(010) Ge2Sb2Te5 surface [Cm], 12.0 Å slab by r²SCAN => calculated smallest direct gap 0.616 eV; vs expt.: bulk Ge2Sb2Te5 (alloy, P-3m1): optical gap 0.5 eV (optical absorption edge)
(010) Ge2N4Si surface [P21/m], 6.0 Å slab by PBE0@PBE => calculated smallest direct gap 3.445 eV
β-Ge3N4 by HSE06@PBE => calculated smallest direct gap 3.717 eV
HfSSe [P3m1], nanosheet, 3 monolayers by PBE+D3(BJ) => calculated smallest direct gap 1.537 eV
rhombohedral MoS2, nanosheet, 2 monolayers by LAK => calculated smallest direct gap 1.802 eV
Sc2O3 [P-3m1], (0001) surface, 5.5 Å film by HSE06 => calculated smallest direct gap 5.725 eV; vs expt.: bulk Sc2O3 (cubic, Ia-3): band gap 6.0 eV
AsIr2S2Sb [P21] by HSE06@PBE => calculated smallest direct gap 2.368 eV
Janus SnSSe [P3m1], sheet, 3 layers by RPBE+D3 => calculated smallest direct gap 1.078 eV
Rb2ClBr [P4/mmm], (110) surface, 14.5 Å film by PBE0@PBE => calculated smallest direct gap 5.787 eV
Bi3SbTe6 [Cm], nanosheet, 2 monolayers by HSE06 => calculated smallest direct gap 0.818 eV
(110) rock-salt ITl surface, 10.1 Å slab by LDA => calculated smallest direct gap 2.521 eV; vs expt.: bulk ITl (Cmcm): band gap 2.79 eV
ordered Sb2S1.5Te1.5 [Cm], nanosheet, 1 ML by LDA => calculated smallest direct gap 0.768 eV